Crystal & Space group & System & Functional & Volume per atom [Å3/atom] & experiment \\
\hline
OScTi & P4/nmm, #129 & - & DFT (PBEsol) & 13.0 & - \\
Cd$_{3}$S$_{6}$Se$_{2}$Zn$_{5}$ & P3m1, #156 & - & DFT (r2SCAN) & 22.4 & - \\
Ba5SnS6 & C2/m & - & DFT (PBEsol) & 30.4 & - \\
CsNa$_{2}$O$_{6}$RbTi$_{2}$ & Amm2, #38 & uniaxially strained by +3.6% along [100] & r²SCAN+D3(BJ) & 15.4 & - \\
Ga2AlBAs4 & R3m & - & rMS-RPBEl & 21.0 & - \\
BiSSc$_{2}$ & C2/m, #12 & - & DFT (r2SCAN) & 21.9 & - \\
In2Al2NSb3 & P-4m2 & - & DFT (r2SCAN) & 26.5 & - \\
HfPdGa & P-6m2 & - & hybrid DFT (HSE06) & 17.1 & HfPdGa (P-62c): volume 16.99 Å³/atom (293 K, diffraction) \\
AlAsO4 & I-4 & - & SevenNet-0 (machine-learned potential) & 17.0 & AlAsO4 (P3121): volume 13.63 Å³/atom (293 K, diffraction) \\
Ge$_{3}$Sn & Imm2, #44 & - & hybrid DFT (HSE06) & 25.8 & - \\
MoTiV$_{2}$ & F-43m, #216 & - & DFT (LDA) & 13.8 & - \\
Ga$_{4}$HgP$_{4}$Se & R3m, #160 & under biaxial strain of +0.75% in the (0001) plane & PET-MAD-S 1.6 (machine-learned potential) & 21.9 & - \\
MgLuZn & P-62m & - & DFT (LDA) & 20.0 & - \\
Y2Sc2AlN5 & R3m & - & PET-OMAD-S+D3(BJ) (machine-learned potential) & 11.5 & - \\
BaC$_{4}$Mg & Cmmm, #65 & - & SCAN & 19.5 & - \\
BaBiO$_{6}$SrTa & Cm, #8 & - & DFT (r2SCAN) & 15.3 & - \\